Within DFT (r2SCAN), zinc blende ZnO with Ca on 16.7% of the cation sites (stress-free, one quasi-random Zn40Ca8O48 cell) (remark: not checked against measurements) is found to have a unit-cell dimension a of 4.649 Å. HfOsP (P-62m) was studied in RPBE (remark: the lattice has imaginary phonons at 295 K in one or more functionals), where its length of lattice vector a equals 6.4505 Å and its lattice constant c equals 3.8689 Å. When it is measured, a = 6.417, c = 3.792 Å (powder X-ray diffraction). ZB Al0.67Sc0.33N containing 4.17% zinc and 4.17% hafnium (cation basis) (no applied stress, one SQS realization with cell contents Al28Sc16Hf2Zn2N48) was studied in DFT-PBEsol (remark: not checked against measurements), where its unit-cell dimension a equals 4.562 Å. a rutile cell of 8 TiO2 formula units with 2 Ti replaced with Sc and 1 O atom removed (lowest-energy configuration found, (110) film epitaxially strained to MoO2, space group Cm, axes of the ideal rutile cell with a ≤ b) was studied in DFT (LDA) (remark: not checked against measurements; for one orientation of the dopants; the film keeps a shear from its dopants' order), where its length of lattice vector a equals 4.932 Å, its cell length b equals 4.946 Å and its lattice constant c equals 2.759 Å. Within DFT-PBEsol, layered hexagonal (held flat) AlN with Ca on 8.33% of the cation sites and Zr on 8.33% of the cation sites (clamped to the wurtzite phase's (0001) plane at +3% biaxial strain, one quasi-random Al40Ca4Zr4N48 cell) (remark: not checked against measurements) is found to have a unit-cell dimension a of 3.310 Å and a c of 4.395 Å. (Nb, Li)-codoped rock-salt MgO (1 Nb and 3 Li replacing Mg, 16 formula units) (lowest arrangement found, stress-free, space group Fmm2, pseudocubic axes a ≤ b ≤ c) was studied in DFT (LDA) (remark: not checked against measurements), where its length of lattice vector a equals 4.147 Å, its cell length b equals 4.186 Å, its lattice constant c equals 4.186 Å, its unit-cell volume per formula unit (V/Z) equals 18.17 Å3 and its max. cell-angle deviation from 90° equals 0.1 °. Within DFT (LDA), layered hexagonal phase of ZnS with a calcium cation fraction of 25%, constrained to stay flat (no applied stress, one SQS realization with cell contents Zn36Ca12S48) (remark: not checked against measurements) is found to have a unit-cell dimension a of 4.097 Å and a c of 5.520 Å. potassium- and Ta-codoped perovskite BaTiO3 (1 K for Ba, 1 Ta for Ti, 8 f.u.) (unstressed Cm phase, single quasi-random configuration, pseudocubic frame with a ≤ b ≤ c) was studied in DFT-PBEsol (remark: not checked against measurements), where its length of lattice vector a equals 3.993 Å, its cell length b equals 3.993 Å, its lattice constant c equals 3.996 Å, its unit-cell volume per formula unit (V/Z) equals 63.71 Å3, its average bond angle at the anions bridging octahedra equals 172.9 ° and its max. cell-angle deviation from 90° equals 0.1 °. ZB AlN containing 6.25% magnesium and 2.08% tungsten (cation basis) (no applied stress, one SQS realization with cell contents Al44Mg3WN48) was studied in DFT-PBEsol (remark: not checked against measurements), where its unit-cell dimension a equals 4.405 Å. BeTe (F-43m) was studied in DFT (r2SCAN), where its length of lattice vector a equals 5.663 Å. Experiment gives BeTe (F-43m) a = 5.627 Å (B3). Within hybrid DFT (HSE06), the polar Pca2₁ phase of HfO2 with 12.5 cat.% La and 6.25 cat.% Mo (no applied stress, one SQS realization with cell contents Hf26La4Mo2O64) (remark: not checked against measurements) is found to have a unit-cell dimension a of 5.363 Å, a b-axis length of 5.118 Å and a c of 5.140 Å. ZB GaN containing 25% calcium and 12.5% niobium (cation basis) (no applied stress, one SQS realization with cell contents Ga30Ca12Nb6N48) was studied in DFT (LDA) (remark: not checked against measurements), where its unit-cell dimension a equals 4.668 Å. Within DFT (r2SCAN), Mg-doped, O-deficient Pca2_1 HfO2 with Mg on 3.12% of cation sites and O vacancies on 1.56% (charge-compensating) plus 1.56% (uncompensated) of the O sites (no applied stress, one SQS realization with cell contents Hf31MgO62) (remark: not checked against measurements) is found to have a unit-cell dimension a of 5.234 Å, a b-axis length of 5.024 Å and a c of 5.063 Å. Within DFT (r2SCAN), layered hexagonal (held flat) GaN with Sr on 4.17% of the cation sites and Ge on 4.17% of the cation sites (stress-free, one quasi-random Ga44Sr2Ge2N48 cell) (remark: not checked against measurements) is found to have a unit-cell dimension a of 3.341 Å and a c of 4.757 Å. a (001) superlattice of perovskite SrTiO3 and SrHfO3 (3 and 1 cation planes in turn, stress-free, space group Pc, pseudocubic axes a ≤ b) was studied in r²SCAN+rVV10 (remark: not checked against measurements; its symmetry isn't settled), where its length of lattice vector a equals 3.944 Å, its cell length b equals 3.944 Å, its lattice constant c equals 3.947 Å, its unit-cell volume per formula unit (V/Z) equals 61.41 Å3, its average bond angle at the anions bridging octahedra equals 168.6 ° and its max. cell-angle deviation from 90° equals 0.1 °. rock salt Al0.75Sc0.25N with P on 4.17% of the anion sites (stress-free, one quasi-random Al36Sc12P2N46 cell) was studied in DFT (r2SCAN) (remark: not checked against measurements), where its unit-cell dimension a equals 4.226 Å. rock salt AlN with Si on 2.08% of the cation sites and C on 2.08% of the anion sites (stress-free, one quasi-random Al47SiCN47 cell) was studied in DFT-PBEsol (remark: not checked against measurements), where its unit-cell dimension a equals 4.046 Å. Within DFT (LDA), perovskite BaZrO3 with 1 La and 1 Na both substituting for Ba per 8 formula units (minimum-energy configuration among those sampled, fully optimized, P-4m2 symmetry, a ≤ b ≤ c in pseudocubic notation) (remark: not checked against measurements) is found to have a length of lattice vector a of 4.103 Å, a cell length b of 4.103 Å, a lattice constant c of 4.139 Å, a unit-cell volume per formula unit (V/Z) of 69.69 Å3 and an average bond angle at the anions bridging octahedra of 163.3 °. PbTiO3 crystallized in a perovskite lattice (P1 film in (110) orientation, strained +2% along both in-plane directions, a ≤ b in the pseudocubic basis) was studied in DFT-PBEsol (remark: not checked against measurements), where its length of lattice vector a equals 3.847 Å, its cell length b equals 4.145 Å, its lattice constant c equals 4.071 Å, its unit-cell volume per formula unit (V/Z) equals 64.86 Å3, its average bond angle at the anions bridging octahedra equals 164.5 ° and its max. cell-angle deviation from 90° equals 2.1 °. Within DFT (LDA), cubic rocksalt (B1) AlN with boron and yttrium substituting 4.17% and 4.17% of the cations, respectively (no applied stress, one SQS realization with cell contents Al44B2Y2N48) (remark: not checked against measurements) is found to have a unit-cell dimension a of 4.066 Å. polar orthorhombic (Pca21) ZrO2 with Ca on 6.25% of the cation sites and Nb on 12.5% of the cation sites (stress-free, one quasi-random Zr26Nb4Ca2O64 cell) was studied in hybrid DFT (HSE06) (remark: not checked against measurements), where its unit-cell dimension a equals 5.273 Å, its b-axis length equals 5.049 Å and its c equals 5.095 Å. Within DFT (LDA), a rock-salt CaO supercell with 4 of its 16 Ca atoms replaced by Mg (unstressed Cm phase, single quasi-random configuration, pseudocubic frame with a ≤ b ≤ c) (remark: not checked against measurements) is found to have a length of lattice vector a of 4.583 Å, a cell length b of 4.583 Å, a lattice constant c of 4.606 Å, a unit-cell volume per formula unit (V/Z) of 24.19 Å3 and a max. cell-angle deviation from 90° of 0.1 °. Within r²SCAN+rVV10, NaCl-type MgO supercell (16 f.u.) with 1 Ge substituting for Mg and 1 Mg vacancy (minimum-energy configuration among those sampled, fully optimized, I4/mmm symmetry, a ≤ b ≤ c in pseudocubic notation) (remark: not checked against measurements) is found to have a length of lattice vector a of 4.180 Å, a cell length b of 4.180 Å, a lattice constant c of 4.188 Å and a unit-cell volume per formula unit (V/Z) of 18.29 Å3. In-substituted perovskite SrZrO3 (1 In_Zr + 1 H_i per 8 f.u.) (stress-free P1 cell, most stable ordering found, pseudocubic frame with a ≤ b ≤ c) was studied in r²SCAN+rVV10 (remark: not checked against measurements), where its length of lattice vector a equals 4.096 Å, its cell length b equals 4.111 Å, its lattice constant c equals 4.125 Å, its unit-cell volume per formula unit (V/Z) equals 69.44 Å3, its average bond angle at the anions bridging octahedra equals 154.7 ° and its max. cell-angle deviation from 90° equals 0.7 °.